Computed values

Al3Ga3P2As4 (space group Cm, no. 8) by DFT (PBEsol) → CBM effective mass 0.09 m_0
TiO2 (space group P6222, no. 180) by hybrid DFT (HSE06) → theoretical Eg^dir 5.161 eV [measured: TiO2 (anatase, I41/amd): smallest direct gap 3.98 eV (experiment quoted from earlier work)]